Simulation summary

Compound; Symmetry; Theory; Result; measured
WMoSe2S2; P3m1; r2SCAN+rVV10; "lattice constant a 3.234 Å; lattice constant c 25.61 Å"; -
alpha-PbO2-type TiO2; -; r²SCAN; "lattice constant a 4.550 Å; lattice constant b 5.515 Å; lattice constant c 4.909 Å"; a = 4.531, b = 5.501, c = 4.906 Å (powder, on the paper's own axes)